## Al<sub>2</sub>Cu (space group No. 10)
EAM (force field) results
atomic volume: 15 Å3/atom
measured: Al2Cu (I4/mcm): volume = 14.96 Å³/atom (diffraction)

## SnHgBe2Te4 (space group P3m1)
PET-MAD-S 1.6 (machine-learned potential) results
atomic volume: 30 Å3/atom

## AlIn<sub>2</sub>N<sub>2</sub>As (space group No. 156)
r²SCAN results
atomic volume: 17 Å3/atom

## PtTe<sub>2</sub> (space group No. 164), biaxially strained by -2.4% in the (0001) plane
r²SCAN results
remark: doubtful
atomic volume: 27 Å3/atom
measured: unstrained PtTe2 (P-3m1): volume = 24.43 Å³/atom (diffraction)

## primitive-mixed CuAu SnZnCu<sub>2</sub>S<sub>4</sub>
LDA results
atomic volume: 19 Å3/atom
measured: SnZnCu2S4 (I-4): volume = 20.02 Å³/atom (293 K, diffraction)

## NaTlSeTe (space group I212121)
r²SCAN results
atomic volume: 36 Å3/atom

## Al (space group No. 63)
optB88-vdW results
atomic volume: 18 Å3/atom
measured: Al (Fm-3m): volume = 16.60 Å³/atom (diffraction)

## ordered Ca<sub>2</sub>Ta<sub>0.5</sub>Nb<sub>0.5</sub>P<sub>3</sub> (space group No. 5)
r²SCAN results
atomic volume: 26 Å3/atom

## NiAu2AgIn (space group P3m1)
r²SCAN+rVV10 results
atomic volume: 18 Å3/atom

## Cu<sub>6</sub>Mg<sub>2</sub>C (space group No. 225)
SCAN+rVV10 results
atomic volume: 12 Å3/atom

## 3R-AlAgO<sub>2</sub>, biaxially strained by +1.6% in the (0001) plane
PET-MAD-S 1.6+D3(BJ) (machine-learned potential) results
atomic volume: 11 Å3/atom
measured: unstrained AlAgO2 (P63/mmc): volume = 11.09 Å³/atom (diffraction)

## Ni<sub>2</sub>MnCa<sub>2</sub> (space group No. 12)
PET-OMat-S (machine-learned potential) results
atomic volume: 19 Å3/atom